Relaxed structures from a DFT study of Co on Al's site in LaAlO3 (R-3c)

They can include metastable forms and reference structures, such as a clean host or a free molecule. Learned potentials proposed many of the starting structures, and made any amorphous part.

A periodic cell (Al15CoLa16O48, charge +3, atomic moments summing to 2.8 μB), relaxed in r2SCAN:
80
Lattice="-5.3688 3.0997 8.7405 -5.3688 -3.0997 -8.7405 0 -6.1993 8.7405" pbc="T T T"
La -5.361 -3.097 -5.444
Al -2.685 -1.55 -4.37
O -5.246 -4.65 -3.278
O -6.771 -2.429 -3.281
O -4.082 -2.219 -3.273
Al -5.369 -3.098 -2.186
La -5.375 -6.154 -1.099
O -6.658 -3.975 -1.094
O -3.968 -3.776 -1.09
La -8.028 -1.57 -1.091
La -2.725 -1.561 -1.106
O -5.488 -1.55 -1.09
Al -2.685 -4.65 0.001
Al -5.369 0 0.001
Co -0.001 0 0.001
O -5.199 -7.795 1.086
O -6.761 -5.549 1.079
O -4.093 -5.321 1.102
O -7.927 -3.095 1.102
La -5.378 -3.099 1.105
O -2.546 -3.078 1.08
O -9.51 -0.922 1.062
O -4.078 -0.88 1.099
O -6.788 -0.668 1.089
O -1.386 -0.599 1.083
Al -5.38 -6.159 2.216
Al -8.016 -1.563 2.214
Al -2.715 -1.573 2.215
O -6.649 -7.092 3.26
O -3.979 -6.859 3.282
La -2.686 -4.651 3.291
La -8.057 -4.643 3.281
O -5.522 -4.64 3.281
O -3.963 -2.456 3.277
O -9.328 -2.43 3.273
O -6.634 -2.199 3.287
O -1.275 -2.209 3.262
O -8.195 0.001 3.26
La -5.364 0.005 3.284
O -2.808 -0.009 3.275
Al -5.37 -3.1 4.371
Al -0.001 -3.1 4.371
Al -2.685 1.55 4.372
La -8.053 -1.549 5.448
O -7.931 -6.19 5.468
La -5.377 -6.204 5.461
O -2.544 -6.201 5.482
O -9.464 -3.99 5.481
O -4.104 -4.001 5.453
O -1.411 -3.771 5.469
O -6.776 -3.743 5.466
O -5.217 -1.56 5.461
La -2.681 -1.557 5.464
O -6.762 0.66 5.462
O -4.09 0.891 5.482
Al -8.024 -4.627 6.527
Al -2.723 -4.637 6.529
Al -5.36 -0.04 6.526
O -6.662 -5.319 7.645
La -5.359 -3.102 7.636
O -2.812 -3.105 7.64
O -6.646 -0.88 7.639
O -9.353 -5.599 7.66
O -3.951 -5.533 7.653
O -1.229 -5.278 7.679
O -8.193 -3.122 7.662
O -3.979 -0.651 7.665
O -5.54 1.595 7.656
Al -2.685 -1.55 8.741
O -5.251 -4.65 9.833
La -2.712 -4.629 9.832
O -6.77 -2.424 9.831
O -4.082 -2.224 9.837
La -5.368 -0.045 9.844
La -8.015 -4.639 9.85
Al -5.371 -3.102 10.928
O -6.657 -3.981 12.015
O -3.967 -3.771 12.022
O -5.493 -1.55 12.02
La -5.376 -3.104 14.185

A periodic cell (Al39CoLa40O120), relaxed in r2SCAN:
200
Lattice="-2.6844 -4.6495 13.1107 8.0532 7.7492 8.7405 -13.4219 1.5498 4.3702" pbc="T T T"
Co 0 0 0
La -5.37 0.001 3.278
O -2.849 -0.006 3.28
La -0.001 -0.003 3.253
O -1.261 2.183 3.273
O 1.419 2.468 3.279
Al -8.054 1.549 4.37
Al -2.684 1.549 4.369
La -2.682 -1.549 5.466
O -6.791 0.635 5.462
O -1.423 0.636 5.461
O -9.476 0.916 5.466
O -4.107 0.915 5.464
O 1.262 0.917 5.462
O -7.888 3.099 5.461
La -5.367 3.1 5.462
O -2.519 3.101 5.46
La 0 3.099 5.467
O 2.846 3.101 5.462
Al -10.72 -0.005 6.568
Al -5.369 -0.002 6.555
Al 0 0 6.551
Al -2.685 4.649 6.555
Al 2.686 4.651 6.557
O -6.628 -0.919 7.647
O -1.261 -0.916 7.646
O -3.946 -0.637 7.648
O -10.9 1.548 7.647
O -5.532 1.547 7.648
La -2.686 1.549 7.646
O -0.163 1.55 7.648
La -8.05 1.552 7.649
O -9.315 3.733 7.647
O -3.945 3.731 7.645
O 1.424 3.733 7.647
O -6.631 4.012 7.648
O -1.262 4.014 7.649
O 4.108 4.016 7.648
O -9.309 -0.635 7.651
La 5.379 6.206 7.655
Al -2.684 -1.551 8.742
Al -8.053 -1.55 8.741
Al -10.739 3.099 8.739
Al -5.368 3.097 8.738
Al 0 3.1 8.74
O -1.42 -2.462 9.835
O -4.111 -2.183 9.834
O -13.26 0 9.831
La -10.741 0.003 9.835
O -7.887 0.001 9.833
La -5.366 0.003 9.833
O -2.52 -0.001 9.832
La -0.001 0.007 9.83
O -9.475 2.185 9.831
O -4.106 2.184 9.832
O 1.262 2.186 9.833
O -6.791 2.467 9.833
O -1.422 2.465 9.834
O -5.202 4.644 9.827
La -2.678 4.65 9.832
La 2.681 4.648 9.831
La -8.057 4.653 9.832
O 0.161 4.65 9.833
O -1.422 6.836 9.833
O 3.945 6.831 9.836
O 1.262 7.116 9.836
O 6.614 7.127 9.842
Al -8.052 1.55 10.924
Al -2.684 1.547 10.926
Al 2.684 1.55 10.926
Al -5.365 6.181 10.913
Al -0.002 6.2 10.927
Al 5.355 6.186 10.938
O -3.945 -3.715 12.011
O -5.535 -1.551 12.016
La -2.683 -1.564 12.026
O -0.163 -1.552 12.019
O -10.901 -1.549 12.019
La -8.057 -1.549 12.021
O -9.313 0.634 12.015
O -3.945 0.631 12.017
O 1.423 0.632 12.017
O -11.998 0.916 12.016
O -6.63 0.914 12.018
O -1.261 0.915 12.019
La -10.738 3.098 12.018
O -8.216 3.099 12.018
La -5.368 3.096 12.02
O -2.847 3.098 12.019
La 0 3.098 12.02
O 2.519 3.097 12.021
O -6.628 5.28 12.013
O -1.262 5.281 12.018
O 4.103 5.275 12.02
O -3.947 5.563 12.017
O 1.422 5.563 12.02
O -5.55 7.738 12.013
O -0.165 7.748 12.02
La -2.695 7.754 12.025
Al -10.736 0.002 13.109
Al -5.368 0 13.11
Al 0 0 13.111
Al -8.053 4.65 13.11
Al -2.685 4.65 13.111
Al 2.682 4.647 13.113
La -10.736 -3.101 14.205
O -7.887 -3.099 14.201
La -5.355 -3.104 14.195
O -2.503 -3.089 14.209
O -9.475 -0.914 14.202
O -4.106 -0.913 14.205
O -12.157 -0.626 14.201
O -6.791 -0.631 14.204
O -1.425 -0.631 14.208
O -10.573 1.552 14.201
La -8.054 1.551 14.202
O -5.205 1.551 14.202
La -2.684 1.553 14.202
O 0.163 1.55 14.203
La 2.685 1.551 14.204
O -6.793 3.734 14.202
O -1.423 3.735 14.204
O 3.945 3.733 14.205
O -9.476 4.018 14.205
O -4.108 4.018 14.204
O 1.26 4.015 14.206
O -7.891 6.201 14.203
La -5.371 6.212 14.195
O -2.518 6.201 14.205
La 0.006 6.199 14.202
O 2.847 6.198 14.203
O -4.107 8.364 14.21
Al -8.051 -1.551 15.294
Al -13.408 -1.537 15.284
Al -2.688 -1.532 15.308
Al -5.369 3.103 15.296
Al -0.001 3.1 15.298
O -14.666 -2.478 16.379
O -9.315 -2.466 16.387
O -11.998 -2.182 16.386
O -6.631 -2.187 16.389
La -10.735 0.002 16.39
O -8.215 -0.001 16.389
La -5.375 -0.001 16.391
O -2.852 0.005 16.394
La 0.002 0 16.389
O -6.631 2.184 16.387
O -1.262 2.183 16.389
O -9.315 2.463 16.389
O -3.947 2.466 16.39
O 1.422 2.464 16.39
La -8.052 4.643 16.391
O -5.533 4.65 16.39
La -2.688 4.646 16.389
O -0.165 4.649 16.39
La 2.688 4.647 16.386
O 5.207 4.649 16.391
O -3.942 6.833 16.387
O -6.633 7.111 16.387
Al -8.053 1.55 17.482
Al -2.685 1.552 17.484
Al 2.685 1.55 17.483
Al -5.369 6.2 17.48
La -13.432 -1.558 18.567
O -12.162 0.634 18.574
O -6.792 0.636 18.573
O -1.422 0.637 18.574
O -9.477 0.915 18.574
O -4.108 0.92 18.578
O 1.262 0.917 18.575
O -7.891 3.099 18.574
La -5.368 3.101 18.575
O -2.521 3.102 18.575
La -0.003 3.096 18.573
O 2.847 3.102 18.574
O -4.107 5.286 18.574
O 1.256 5.284 18.571
O -6.792 5.565 18.576
O -1.424 5.568 18.575
Al -10.74 -0.002 19.665
Al -8.053 4.649 19.671
Al -2.684 4.652 19.667
Al 2.668 4.655 19.655
O -10.9 1.549 20.76
O -5.533 1.549 20.761
La -8.055 1.55 20.755
La -2.686 1.551 20.76
O -0.165 1.55 20.761
O -9.316 3.733 20.76
O -3.946 3.735 20.758
O 1.423 3.734 20.756
O -6.63 4.013 20.76
O -1.262 4.015 20.76
La -5.372 6.198 20.756
Al -5.37 3.101 21.853
Al 0 3.1 21.852
O -9.472 2.182 22.943
O -6.792 2.466 22.948
O -5.204 4.655 22.942
La -8.052 4.651 22.968

A periodic cell (Al39CoLa40O120, charge +2, atomic moments summing to 1.9 μB), relaxed in r2SCAN:
200
Lattice="-2.6844 -4.6495 13.1107 8.0532 7.7492 8.7405 -13.4219 1.5498 4.3702" pbc="T T T"
Co -0.001 0 0
La -5.375 -0.002 3.284
O -2.831 -0.006 3.265
La -0.003 0.003 3.296
O -1.262 2.184 3.26
O 1.411 2.457 3.265
Al -2.684 1.548 4.368
Al -8.058 1.551 4.369
La -2.689 -1.552 5.475
O -6.794 0.641 5.462
O -1.419 0.638 5.458
O -9.491 0.907 5.457
O -4.102 0.902 5.461
O 1.263 0.909 5.456
O -7.909 3.099 5.46
La -5.368 3.097 5.465
O -2.524 3.1 5.455
La -0.001 3.103 5.472
O 2.834 3.102 5.455
Al -10.708 -0.01 6.576
Al -5.371 -0.005 6.556
Al 0 0 6.555
Al -2.685 4.649 6.555
Al 2.681 4.649 6.554
O -6.634 -0.911 7.647
O -10.904 1.548 7.631
O -5.521 1.545 7.646
La -2.686 1.548 7.644
O -0.154 1.549 7.646
O -9.323 3.74 7.643
O -3.948 3.734 7.641
O 1.418 3.742 7.646
O -6.635 4.004 7.646
O -1.265 4.01 7.649
O 4.103 4.005 7.646
La 5.344 6.187 7.643
O -1.263 -0.913 7.652
O -9.313 -0.638 7.651
O -3.95 -0.648 7.655
La -8.042 1.552 7.653
Al -2.682 -1.554 8.747
Al -8.054 -1.55 8.74
Al -10.741 3.1 8.736
Al -5.365 3.096 8.737
Al 0 3.1 8.739
O -1.419 -2.471 9.849
O -13.268 0.001 9.828
La -10.733 0 9.842
O -7.895 0 9.832
La -5.369 0.005 9.826
O -2.528 -0.006 9.837
La 0.006 0.014 9.83
O -9.474 2.191 9.826
O -4.102 2.186 9.829
O 1.269 2.195 9.83
O -6.786 2.457 9.833
O -1.416 2.454 9.834
La -8.058 4.644 9.83
O -5.206 4.643 9.825
La -2.675 4.643 9.823
La 2.675 4.642 9.834
O 0.15 4.65 9.833
O -1.419 6.845 9.834
O 3.966 6.84 9.833
O 1.272 7.105 9.836
O 6.642 7.151 9.812
O -4.1 -2.204 9.852
Al -8.052 1.548 10.923
Al 2.685 1.55 10.926
Al -2.685 1.552 10.924
Al -5.365 6.166 10.903
Al 0.002 6.198 10.925
Al 5.34 6.176 10.948
O -3.911 -3.731 12.045
O -5.514 -1.563 12.02
O -0.163 -1.565 12.027
O -10.892 -1.549 12.019
La -8.061 -1.542 12.017
La -2.676 -1.521 12.014
O -9.318 0.643 12.013
O -3.951 0.644 12.019
O 1.414 0.633 12.011
O -12 0.912 12.013
O -6.632 0.902 12.02
O -1.27 0.903 12.022
La -10.733 3.101 12.018
O -8.204 3.1 12.016
La -5.37 3.088 12.015
O -2.841 3.105 12.014
La -0.003 3.098 12.02
O 2.523 3.094 12.023
O -6.63 5.299 12.015
O -1.274 5.3 12.017
O 4.098 5.278 12.021
O -3.961 5.574 12.023
O 1.415 5.555 12.021
La -2.663 7.731 12.01
O -5.564 7.774 12.035
O -0.153 7.751 12.017
Al -10.735 0.005 13.108
Al -5.366 -0.003 13.112
Al 0 0.001 13.112
Al -8.054 4.649 13.109
Al 2.681 4.644 13.113
Al -2.688 4.652 13.109
O -7.901 -3.102 14.205
La -5.39 -3.081 14.212
O -2.49 -3.124 14.187
O -9.469 -0.906 14.2
O -4.092 -0.923 14.199
O -12.151 -0.63 14.201
O -6.78 -0.65 14.205
O -1.424 -0.649 14.206
O -5.213 1.544 14.207
La 2.681 1.548 14.203
O -10.577 1.556 14.198
La -8.052 1.551 14.2
La -2.682 1.562 14.207
O 0.151 1.55 14.205
O -6.783 3.747 14.199
O -1.421 3.748 14.201
O 3.947 3.738 14.208
O -9.467 4.016 14.21
O -4.102 4.006 14.203
O 1.265 4.006 14.208
O -7.891 6.215 14.195
La -5.378 6.172 14.207
O -2.54 6.213 14.202
La 0.008 6.191 14.207
O 2.838 6.198 14.203
O -4.144 8.381 14.176
Al -13.394 -1.527 15.273
Al -8.056 -1.549 15.296
Al -2.689 -1.517 15.319
Al -5.369 3.097 15.297
Al -0.002 3.102 15.298
O -14.697 -2.501 16.41
O -9.326 -2.456 16.385
O -12.019 -2.191 16.388
O -6.635 -2.197 16.388
La -10.728 0.007 16.387
O -8.204 -0.001 16.388
La -5.379 0.006 16.399
O -2.848 0.007 16.396
La 0.004 0.008 16.391
O -6.637 2.195 16.388
O -1.268 2.193 16.388
O -9.322 2.454 16.391
O -3.952 2.464 16.392
O 1.42 2.458 16.395
La -8.057 4.634 16.393
La -2.684 4.646 16.394
O -0.159 4.65 16.389
La 2.68 4.65 16.38
O 5.215 4.648 16.395
O -5.525 4.655 16.384
O -3.955 6.854 16.37
O -6.635 7.12 16.373
Al -8.054 1.549 17.482
Al 2.687 1.55 17.486
Al -2.688 1.553 17.485
Al -5.371 6.203 17.475
La -13.399 -1.538 18.578
O -12.157 0.645 18.576
O -6.788 0.639 18.573
O -1.419 0.646 18.575
O -9.471 0.907 18.575
O -4.105 0.914 18.58
O 1.269 0.91 18.579
O -7.898 3.1 18.575
La -5.366 3.099 18.577
O -2.532 3.104 18.575
La -0.012 3.099 18.569
O 2.849 3.101 18.591
O -4.104 5.297 18.566
O 1.259 5.288 18.57
O -6.79 5.562 18.57
O -1.42 5.562 18.574
Al 2.654 4.66 19.646
Al -10.735 0.001 19.667
Al -8.054 4.649 19.667
Al -2.683 4.653 19.665
La -8.052 1.546 20.749
La -5.366 6.199 20.748
O -10.888 1.548 20.766
O -5.53 1.549 20.767
La -2.685 1.552 20.755
O -0.145 1.551 20.761
O -9.317 3.741 20.766
O -3.951 3.748 20.761
O 1.437 3.742 20.765
O -6.635 4.011 20.764
O -1.26 4.009 20.759
Al -5.37 3.101 21.853
Al 0.004 3.099 21.852
La -8.053 4.647 22.928
La -2.679 4.65 22.937
O -9.465 2.193 22.957
O -6.791 2.465 22.962
O -5.223 4.655 22.957

A periodic cell (Al39CoLa40O120, charge -2, atomic moments summing to 2 μB), relaxed in r2SCAN:
200
Lattice="-2.6844 -4.6495 13.1107 8.0532 7.7492 8.7405 -13.4219 1.5498 4.3702" pbc="T T T"
Co 0 0 0
La -0.001 -0.002 3.156
La -5.368 0.009 3.274
O -2.893 -0.018 3.33
O -1.272 2.187 3.288
O 1.428 2.514 3.334
Al -8.043 1.552 4.37
Al -2.687 1.551 4.373
La -2.668 -1.542 5.463
O -6.781 0.631 5.461
O -1.426 0.644 5.471
O -9.448 0.92 5.473
O -4.113 0.948 5.483
O 1.268 0.918 5.475
O -7.863 3.098 5.469
La -5.365 3.103 5.465
O -2.516 3.109 5.462
La 0.002 3.083 5.46
O 2.866 3.089 5.492
Al 0 0 6.541
Al -5.364 0.004 6.556
Al -2.684 4.649 6.555
Al 2.693 4.652 6.561
O -6.617 -0.927 7.648
O -1.261 -0.908 7.642
O -3.931 -0.613 7.632
La -8.057 1.567 7.646
La -2.682 1.553 7.646
O -0.164 1.552 7.649
O -3.948 3.726 7.638
O 1.421 3.731 7.649
O -9.289 -0.614 7.665
O -10.895 1.557 7.66
O -5.548 1.553 7.656
O -9.311 3.739 7.656
O -6.631 4.03 7.657
O -1.264 4.014 7.653
O 4.106 4.032 7.662
La 5.433 6.236 7.685
Al -8.053 -1.55 8.74
Al -2.688 -1.544 8.736
Al -10.738 3.102 8.745
Al -5.369 3.101 8.74
Al -0.002 3.1 8.742
O -1.421 -2.449 9.815
O -4.145 -2.152 9.784
O -13.261 -0.009 9.843
La -10.756 0.006 9.835
O -7.87 -0.004 9.844
La -5.363 0.011 9.838
O -2.517 0.008 9.825
La -0.015 0.003 9.837
O -9.473 2.174 9.832
O -4.105 2.182 9.829
O 1.259 2.182 9.832
O -6.794 2.479 9.844
O -1.422 2.468 9.835
O -5.178 4.638 9.822
O 0.165 4.65 9.831
La 2.681 4.645 9.823
La -8.063 4.652 9.839
La -2.675 4.656 9.841
O -1.426 6.825 9.828
O 1.239 7.124 9.827
O 3.887 6.808 9.854
O 6.499 7.087 9.917
Al -5.41 -3.074 10.894
Al -8.056 1.55 10.929
Al -2.684 1.54 10.928
Al 2.684 1.55 10.926
Al -5.371 6.154 10.894
Al -0.01 6.205 10.929
Al 5.328 6.176 10.957
O -4.042 -3.626 11.946
O -5.578 7.618 11.94
O -10.918 -1.557 12.025
La -8.067 -1.555 12.027
O -5.594 -1.505 11.986
O -0.158 -1.526 12.011
O -9.318 0.62 12.015
O -3.946 0.629 12.015
O 1.432 0.635 12.014
O -11.999 0.92 12.018
O -1.25 0.933 12.019
O -6.638 0.951 12.035
La -10.747 3.097 12.017
O -8.256 3.09 12.025
La -5.364 3.1 12.03
O -2.849 3.091 12.018
La 0.004 3.098 12.019
O 2.515 3.098 12.021
O -6.643 5.218 11.988
O -1.249 5.263 12.016
O 4.105 5.255 12.023
O -3.93 5.547 12.018
O 1.429 5.57 12.014
O -0.169 7.749 12.021
La -2.687 -1.623 12.056
La -2.746 7.789 12.057
Al -10.74 0 13.109
Al -5.378 0.007 13.107
Al 0.007 0.006 13.112
Al -8.06 4.643 13.109
Al -2.675 4.643 13.114
Al 2.687 4.649 13.112
O -7.884 -3.1 14.2
La -5.307 -3.138 14.165
O -9.482 -0.921 14.207
O -4.123 -0.897 14.203
O -12.158 -0.605 14.199
O -6.804 -0.614 14.206
O -1.411 -0.569 14.234
La -2.69 1.549 14.193
O -10.568 1.552 14.2
La -8.057 1.551 14.201
O -5.204 1.558 14.204
O 0.203 1.56 14.196
La 2.694 1.552 14.205
O -6.803 3.717 14.202
O -1.415 3.699 14.186
O 3.946 3.73 14.204
O -9.484 4.014 14.208
O -4.107 4.02 14.206
O 1.264 4.029 14.206
O -7.895 6.176 14.211
O -2.46 6.155 14.235
La 0.012 6.204 14.193
O 2.864 6.206 14.196
La -5.367 6.273 14.167
O -2.474 -2.969 14.282
O -4.011 8.275 14.276
Al -8.043 -1.556 15.292
Al -13.381 -1.527 15.265
Al -2.682 -1.504 15.327
Al -5.369 3.11 15.293
Al 0.003 3.099 15.293
Al -2.643 7.723 15.328
O -14.552 -2.437 16.305
O -9.292 -2.474 16.394
O -11.94 -2.158 16.367
O -6.627 -2.175 16.393
La -10.734 0.004 16.398
O -8.217 0 16.39
La -5.379 -0.006 16.38
O -2.876 0.012 16.399
La 0.01 -0.002 16.382
O -6.631 2.182 16.386
O -1.26 2.17 16.378
O -9.312 2.467 16.389
O -3.948 2.468 16.393
O 1.42 2.476 16.39
La -8.038 4.647 16.385
O -5.536 4.642 16.396
La -2.69 4.639 16.384
La 2.701 4.645 16.388
O -0.183 4.653 16.377
O 5.208 4.658 16.379
O -3.908 6.802 16.438
O -6.632 7.099 16.407
Al -2.685 1.548 17.482
Al 2.685 1.548 17.476
Al -8.052 1.55 17.48
Al -5.365 6.194 17.485
La -13.486 -1.587 18.537
O -12.159 0.618 18.559
O -6.79 0.636 18.569
O -1.422 0.619 18.564
O -9.474 0.918 18.573
O -4.105 0.924 18.584
O 1.258 0.911 18.566
O -7.889 3.098 18.572
La -5.371 3.097 18.576
O -2.505 3.097 18.566
La 0.004 3.082 18.575
O 2.842 3.092 18.562
O -4.122 5.263 18.59
O 1.235 5.263 18.557
O -6.793 5.558 18.58
O -1.436 5.576 18.574
Al -10.746 -0.003 19.661
Al -8.053 4.65 19.68
Al -2.689 4.646 19.665
O -10.919 1.561 20.73
O -9.321 3.732 20.747
O -3.94 3.701 20.739
O 1.394 3.73 20.749
O -5.537 1.541 20.759
La -2.688 1.546 20.756
La -8.056 1.567 20.761
O -0.19 1.551 20.752
O -6.627 4.006 20.751
O -1.272 4.019 20.76
La -5.386 6.193 20.759
Al -5.366 3.099 21.849
Al -0.01 3.098 21.851
O -9.481 2.135 22.887
O -6.782 2.462 22.933
La -2.686 4.642 22.947
O -5.16 4.668 22.893
La -8.051 4.652 23.066

A periodic cell (Al39CoLa40O120, charge -1, atomic moments summing to 3 μB), relaxed in r2SCAN:
200
Lattice="-2.6844 -4.6495 13.1107 8.0532 7.7492 8.7405 -13.4219 1.5498 4.3702" pbc="T T T"
Co 0 0 0
La 0.005 0.001 3.22
La -5.369 0.003 3.278
O -2.886 -0.018 3.323
O -1.265 2.175 3.276
O 1.43 2.497 3.316
Al -2.685 1.55 4.372
Al -8.044 1.552 4.37
La -2.676 -1.546 5.463
O -6.785 0.635 5.464
O -1.422 0.641 5.466
O -9.458 0.924 5.471
O -4.11 0.943 5.481
O 1.265 0.919 5.472
O -7.874 3.104 5.464
La -5.365 3.103 5.462
O -2.514 3.109 5.456
La 0.002 3.092 5.46
O 2.863 3.097 5.477
Al 0 0 6.548
Al -5.365 0.004 6.556
Al -2.684 4.65 6.556
Al 2.685 4.649 6.558
O -6.622 -0.924 7.645
O -1.261 -0.916 7.64
O -3.936 -0.624 7.634
La -2.681 1.549 7.646
La -8.052 1.558 7.649
O -9.313 3.733 7.646
O -3.947 3.722 7.635
O 1.42 3.73 7.645
O -1.264 4.012 7.65
O -9.297 -0.624 7.657
O -5.542 1.55 7.658
O -0.163 1.548 7.652
O -10.895 1.553 7.662
O -6.631 4.02 7.653
O 4.104 4.021 7.656
La 5.377 6.207 7.661
Al -8.053 -1.55 8.741
Al -2.687 -1.545 8.737
Al -10.737 3.102 8.747
Al -5.366 3.102 8.741
Al -0.001 3.099 8.74
O -1.424 -2.455 9.823
O -4.134 -2.158 9.8
O -13.258 0 9.831
La -10.746 0.003 9.835
O -7.877 0.001 9.836
La -5.366 0.005 9.834
O -2.519 0.007 9.825
La -0.008 0.002 9.834
O -9.472 2.181 9.833
O -4.106 2.183 9.832
O 1.261 2.185 9.832
O -6.791 2.476 9.843
O -1.422 2.468 9.836
La -8.058 4.647 9.835
O -5.183 4.647 9.821
La 2.679 4.644 9.834
La -2.679 4.651 9.838
O 0.162 4.651 9.829
O -1.427 6.832 9.835
O 3.906 6.818 9.848
O 1.245 7.124 9.832
O 6.531 7.113 9.902
Al -5.395 -3.082 10.904
Al -8.055 1.55 10.929
Al -2.684 1.545 10.926
Al 2.685 1.55 10.926
Al -5.375 6.168 10.905
Al -0.006 6.202 10.927
Al 5.341 6.185 10.946
O -4.008 -3.655 11.958
O -10.91 -1.558 12.028
La -8.06 -1.551 12.022
La -2.682 -1.585 12.037
O -5.573 -1.523 12.002
O -0.164 -1.54 12.024
O -9.318 0.62 12.013
O -3.946 0.627 12.013
O 1.428 0.629 12.01
O -11.998 0.915 12.015
O -6.634 0.934 12.026
O -1.256 0.921 12.016
La -10.742 3.097 12.016
O -8.244 3.086 12.031
La -5.367 3.098 12.023
O -2.85 3.092 12.022
La -0.001 3.097 12.02
O 2.513 3.093 12.027
O -6.642 5.227 11.99
O -1.255 5.27 12.013
O 4.107 5.259 12.016
O -3.939 5.554 12.02
O 1.424 5.565 12.016
O -5.591 7.647 11.971
O -0.168 7.747 12.025
La -2.712 7.767 12.039
Al -10.739 0.001 13.111
Al -5.375 0.004 13.109
Al 0.005 0.008 13.111
Al -8.057 4.642 13.11
Al -2.678 4.646 13.113
Al 2.687 4.649 13.111
O -7.884 -3.097 14.198
La -5.341 -3.117 14.183
O -9.477 -0.916 14.206
O -4.114 -0.904 14.201
O -12.159 -0.61 14.206
O -6.798 -0.62 14.209
O -1.411 -0.577 14.232
O -10.565 1.556 14.195
La -8.052 1.553 14.202
O -5.202 1.558 14.2
La -2.686 1.552 14.199
O 0.192 1.563 14.192
La 2.689 1.551 14.205
O -6.797 3.728 14.206
O -1.419 3.715 14.196
O 3.945 3.734 14.207
O -9.48 4.02 14.212
O -4.107 4.023 14.209
O 1.265 4.029 14.208
O -7.889 6.19 14.198
La -5.372 6.234 14.184
O -2.479 6.172 14.22
La 0.006 6.2 14.2
O 2.858 6.208 14.194
O -2.463 -2.998 14.251
O -4.045 8.305 14.264
Al -8.046 -1.552 15.295
Al -13.394 -1.536 15.276
Al -2.678 -1.519 15.317
Al -5.369 3.105 15.296
Al 0.003 3.1 15.293
Al -2.658 7.731 15.317
O -14.584 -2.464 16.32
O -9.298 -2.474 16.39
O -11.958 -2.168 16.375
O -6.626 -2.182 16.387
La -10.732 0.004 16.388
O -8.215 -0.002 16.394
La -5.374 -0.002 16.385
O -2.869 0.003 16.401
La 0.005 0.003 16.386
O -6.631 2.181 16.387
O -1.261 2.174 16.38
O -9.314 2.464 16.39
O -3.946 2.467 16.39
O 1.419 2.469 16.389
La -8.045 4.647 16.389
O -5.534 4.642 16.397
La -2.686 4.645 16.388
O -0.175 4.648 16.386
La 2.692 4.647 16.386
O 5.205 4.649 16.391
O -3.919 6.807 16.422
O -6.628 7.105 16.398
Al -2.686 1.548 17.481
Al 2.684 1.548 17.475
Al -8.051 1.551 17.482
Al -5.365 6.195 17.485
La -13.431 -1.556 18.562
O -12.157 0.628 18.566
O -6.789 0.638 18.572
O -1.422 0.63 18.569
O -9.472 0.919 18.577
O -4.106 0.928 18.587
O 1.261 0.916 18.576
O -7.889 3.102 18.57
La -5.37 3.101 18.577
O -2.51 3.1 18.564
La 0 3.092 18.574
O 2.843 3.097 18.56
O -4.116 5.274 18.588
O 1.245 5.274 18.565
O -6.791 5.565 18.581
O -1.431 5.574 18.577
Al -10.738 0.001 19.664
Al -2.688 4.646 19.666
Al -8.053 4.65 19.674
O -10.915 1.553 20.745
O -9.318 3.731 20.75
O -3.942 3.707 20.742
O -5.538 1.541 20.766
La -2.687 1.547 20.76
O -0.178 1.546 20.758
La -8.055 1.559 20.762
O 1.405 3.727 20.751
O -6.63 4.009 20.756
O -1.267 4.015 20.758
La -5.377 6.195 20.758
Al -5.367 3.1 21.85
Al -0.009 3.097 21.852
O -9.483 2.152 22.906
O -6.787 2.475 22.946
La -2.683 4.647 22.944
O -5.167 4.668 22.899
La -8.057 4.648 23.002
